DFT results

Q: What does GGA-PBEsol give for cubic LaAlO3 [Pm-3m]?
A: The static dielectric constant is 35.1.
Measurements on LaAlO3 (rhombohedral perovskite, R-3c) find a static permittivity of 23.4 (ceramic, 298 K, microwave frequency).

Q: What does rVV10 give for Ca2IrNi [R3m] (remark: without LO-TO splitting)?
A: The highest zone-center phonon frequency is 247 cm-1.

Q: What does GGA-PBEsol give for rhombohedral YC6 [R-3m] (lattice parameters set to CaC6 values)?
A: The density of states within about 0.2 eV of the Fermi level is 0.229 states/eV per atom.

Task: estimate the r²SCAN result for rhombohedral In2Al2As3Sb [R3m].
Answer: lowest optical phonon at the zone centre (negative if imaginary) 32.00 cm⁻¹

Task: estimate the GGA-PBEsol result for hexagonal AuZn5 [P-62m] (P = 7.5 GPa).
Answer: volume 13.5 Å³/atom

Task: estimate the r²SCAN result for monoclinic Pb2HgSn3Se6 [C2/m] (-1% strain applied along the [010] axis).
Answer: volume 28.0 Å³/atom

Task: estimate the r²SCAN+SOC result for hexagonal Ti2InC [P63/mmc].
Answer: volume 15.0 Å³/atom

Task: estimate the TASK result for monoclinic Cd2Sn2As3Sb [C2] (remark: doubtful: the gap is so narrow that the bands may be inverted).
Answer: hole mass (harmonic mean over directions) 0.046 m_e

Task: estimate the HSE12 result for tetragonal CaRuPtSi2 [I-4m2].
Answer: lowest optical phonon at the zone centre (negative if imaginary) 150.5 cm⁻¹

Task: estimate the LDA result for cubic MgAuIn [F-43m].
Answer: formation energy -0.44 eV/atom

Task: estimate the HSE result for La3Y3In3Mg2Al [Imm2].
Answer: formation energy -0.48 eV/atom

Q: What does PET-OMAD-S+D3(BJ) (machine-learned potential) give for Hg3Zn2Te5 [I-4m2]?
A: The elastic constant C44 is 21.33 GPa, the Poisson's ratio (Hill average) is 0.368, the longitudinal speed of sound in a polycrystal is 3.044 km/s, the transverse speed of sound in a polycrystal is 1.393 km/s and the elastic Debye temperature is 149.4 K.

Task: estimate the optPBE-vdW result for rhombohedral Ir2NiAg2 [R-3m].
Answer: calculated band gap 0.00 eV

Task: estimate the GGA-PBEsol result for Be2Zn3CdSe2Te4 [C2] (remark: without LO-TO splitting).
Answer: highest zone-center phonon frequency 467 cm-1

Q: What does evGW0@r²SCAN give for rhombohedral SnI2 [R-3m]?
A: The calculated band gap is 2.72 eV.
In experiments on SnI2 (C2/m), the optical gap is 2.57 eV (the direct exciton band, at 13 K, by polarised reflectivity, on a single crystal).

Q: What does GGA-PBEsol give for orthorhombic HfMo [Cmm2]?
A: The volume is 17.9 Å³/atom.

Q: What does rVV10 give for monoclinic Bi2S3 [C2/c]?
A: The highest zone-centre vibration of the computed cell is 278.6 cm⁻¹.

Q: What does PET-OMat-S (machine-learned potential) give for MgTiPdIn [P4mm]?
A: The lowest optical phonon at the zone centre (negative if imaginary) is 78.36 cm⁻¹.

Q: What does HISS give for NbAg4 [I4/m] (remark: without LO-TO splitting)?
A: The highest zone-center phonon frequency is 182 cm-1.

Task: estimate the rev-vdW-DF2 result for Rh2CuGe [Fm-3m].
Answer: formation energy -0.23 eV/atom

Q: What does PET-MAD-S 1.6 (machine-learned potential) give for trigonal LiRhS2 [P-3m1]?
A: The formation energy is -1.01 eV/atom.

Task: estimate the GGA-PBEsol result for rhombohedral BiInSe2 [R-3m].
Answer: shear modulus (Hill average) 22.75 GPa, Young's modulus (Hill average) 57.92 GPa, elastic constant C11 78.01 GPa, elastic constant C12 23.94 GPa, elastic constant C13 33.45 GPa and elastic constant C33 50.01 GPa

Q: What does r²SCAN give for SrHOI [P63mc] (at 1.5 GPa)?
A: The change in volume is -4.016 %.

Q: What does r²SCAN give for trigonal Sc3N2 [P-3m1] (under biaxial strain of +1% in the (0001) plane)?
A: The calculated band gap is 0.00 eV.

Task: estimate the GGA-PBEsol result for tetragonal ZnSnP2 [P-4m2] (under biaxial strain of -2% in the (001) plane).
Answer: energy relative to the unstrained cell 6.601 meV/atom and mean in-plane stress, positive in tension -2.365 GPa

Task: estimate the WC result for rhombohedral Bi3SbSe2Te4 [R3m] (remark: doubtful: it includes the strain energy of another functional's geometry).
Answer: formation energy -0.23 eV/atom

Task: estimate the HSE result for SnPb5S2Se4 [C2/m].
Answer: calculated band gap 0.51 eV

Q: What does r²SCAN give for hexagonal LaCO3F [P-62m] (+2.4% [0001]/[11-20] shear strain)?
A: The lowest optical phonon at the zone centre (negative if imaginary) is 54.50 cm⁻¹, the mean electronic relative permittivity is 3.104 and the long-wavelength refractive index (mean over directions) is 1.762.

Task: estimate the GGA-PBEsol result for monoclinic Hg2MgZn3S6 [Cm] (+6.75% [001]/[010] shear strain).
Answer: energy relative to the unstrained cell 6.566 meV/atom and shear stress 1.439 GPa

Q: What does r²SCAN-L give for trigonal Cd5PbSe4Te2 [P3m1]?
A: The calculated band gap is 0.73 eV.

Q: What does HSE give for triclinic BeZn3Cd2S4Se2 [P1]?
A: The longitudinal speed of sound in a polycrystal is 4.816 km/s, the transverse speed of sound in a polycrystal is 2.519 km/s and the elastic Debye temperature is 302.0 K.

Q: What does r²SCAN give for orthorhombic VGa [Cmcm] (under biaxial strain of -1.5% in the (001) plane)?
A: The lowest optical phonon at the zone centre (negative if imaginary) is 38.88 cm⁻¹.